DFT results

When Ba₃GeTc₂O₉ (P4/mmm, #123) is calculated with r²SCAN, the volume is 12.8 Å³ per atom.

We ran r²SCAN+rVV10 on K₂AuBi (Cmcm, #63) and found that its density is 5.87 g/cm³, its energy above competing phases is -36 meV/atom and its cohesive energy is 2.54 eV/atom.

As measured, Ni2TiSn (Fm-3m) has a density of 8.35 g/cm³ (AlCu2Mn type, powder, X-ray density). When Ni₂TiSn (Fm3̄m, #225) is calculated with r²SCAN, the density is 8.45 g/cm³, the energy above competing phases is 55 meV/atom, the cohesive energy is 4.74 eV/atom and the states at Fermi level is 0.58 per eV per atom.

We ran r²SCAN+rVV10 on TlTaN2 (R-3m) and found that its volume is 14.4 Å³ per atom.

When MgZrN₂ (R3̄m, #166) is calculated with GGA-PBE, the net moment is 0.00 μB per atom.

We ran r²SCAN+rVV10 on Sr₂CaI₆ (P4₂/mnm, #136) and found that its net moment is 0.00 μB per atom.

We ran r²SCANh on Li₂MgZnP₂ (I4̄2d, #122) and found that its computed least direct gap is 2.16 eV and its density is 2.75 g/cm³.

We ran r²SCAN on LiGe₂N₃ (Cc, #9) and found that its energy of formation is -0.41 eV per atom.

When CsK₂Cu₂Cl₇ (Cmcm, #63) is calculated with r²SCAN+rVV10, the density is 3.21 g/cm³, the energy above competing phases is 15 meV/atom, the cohesive energy is 3.25 eV/atom and the states at Fermi level is 0.12 per eV per atom.

When TlCuW₂O₈ (P1̄, #2) is calculated with r²SCAN, the density is 8.36 g/cm³ and the cohesive energy is 5.47 eV/atom.

We ran r²SCAN+U on RaCrF₄ (I4/mcm, #140) (remark: the magnetic order is undecided) and found that its largest atomic moment is 3.03 μB, its magnetisation is 0.00 T and its lead of parallel spins over the best other order is 0.0 meV per magnetic atom.

We ran r²SCAN on MnCo2PdN (P4mm) and found that its largest atomic moment is 2.88 μB, its magnetisation is 0.00 T, its size of the spin polarisation at Fermi level is 0.0 % and its lead of parallel spins over the best other order is -17 meV per magnetic atom.

When EuOs2Si2 (I4/mmm) is calculated with r²SCAN, the net moment is 1.39 μB per atom.

We ran r²SCAN on CoFe2Se4 (C2/m) and found that its density is 5.92 g/cm³ and its states at Fermi level is 0.47 per eV per atom.

We ran r²SCAN+rVV10 on H₂S₃Cl₃F₃ (P1, #1) and found that its density is 2.15 g/cm³ and its cohesive energy is 2.72 eV/atom.

In experiments on YB4 (P4/mbm), the volume is 10.16 Å³/atom (diffraction). When yttrium tetraboride (P4/mbm, #127) is calculated with GGA-PBE, the volume is 10.2 Å³ per atom.